Computed values

When LaAuAs in P-3m1 is calculated with PBE, the volume is 24 Å³ per atom. We ran r2SCAN on Ba2SiP4 in #122 and found that its volume is 26 Å³ per atom. In experiments on VBO3 (R-3c), the volume is 8.64 Å³/atom (diffraction). When VBO3 in #2 is calculated with PBE, the volume is 8 Å³ per atom. When MnCr2S4 (Fd-3m) is measured, the volume is 18.45 Å³/atom (diffraction). We ran r2SCAN on MnCr2S4 in #12 and found that its volume is 18 Å³ per atom. When RhBe2 in P-62m is calculated with r2SCAN, the volume is 10 Å³ per atom. When CsLu5Se8 in C2/m is calculated with r2SCAN+rVV10, the volume is 28 Å³ per atom. When NiRuBe2 in #225 is calculated with r2SCAN, the volume is 10 Å³ per atom. We ran r2SCAN on BAsO3 in #146 and found that its volume is 32 Å³ per atom. When La2GeTe in #194 is calculated with r2SCAN, the volume is 33 Å³ per atom. We ran r2SCAN on Ni2GaSi3 in #115 and found that its volume is 13 Å³ per atom. We ran r2SCAN+U on FeIn2GaO6 in #187 and found that its volume is 12 Å³ per atom. We ran r2SCAN on In4Hf3O12 in #2 and found that its volume is 12 Å³ per atom. Measurements on Cs2SiAs2 (Ibam) find a volume of 35.06 Å³/atom (diffraction). When Cs2SiAs2 in #72 is calculated with PBE, the volume is 37 Å³ per atom. When LuCoGa5 in #123 is calculated with PBE, the volume is 17 Å³ per atom. Experimentally, Cs2SnCl6 (Fm-3m) has a volume of 30.97 Å³/atom (diffraction). We ran optB86b-vdW on vacancy-ordered double perovskite Cs2SnCl6 in #225 and found that its volume is 30 Å³ per atom. When CuNbO3 (C2/m) is measured, the volume is 13.54 Å³/atom (diffraction). When CuNbO3 in #12 (spin-paired calculation) is calculated with r2SCAN, the volume is 14 Å³ per atom. When Na2Y2Sb2O in I4/mmm is calculated with r2SCAN+rVV10, the volume is 23 Å³ per atom. Measurements on Ca2Fe2O5 (Pnma) find a volume of 12.46 Å³/atom (300 K, diffraction). We ran r2SCAN+U on brownmillerite-type Ca2Fe2O5 and found that its volume is 12 Å³ per atom. Experimentally, KMgH3 (Pm-3m) has a volume of 13.04 Å³/atom (diffraction). We ran r2SCAN on KMgH3 in Pm-3m and found that its volume is 13 Å³ per atom. We ran r2SCAN on TiCuGe in #62 and found that its volume is 14 Å³ per atom. Experiment gives Pb2YSbO6 (C2/c) a volume of 14.33 Å³/atom (300 K, diffraction). We ran r2SCAN on Pb2YSbO6 in C2/c and found that its volume is 14 Å³ per atom. We ran r2SCAN on Sr5Pt2Pb in #140 and found that its volume is 33 Å³ per atom. We ran r2SCAN on EuAu2Al2 in P4/nmm and found that its volume is 21 Å³ per atom. We ran r2SCAN on RaAl2Te4 in #66 and found that its volume is 38 Å³ per atom.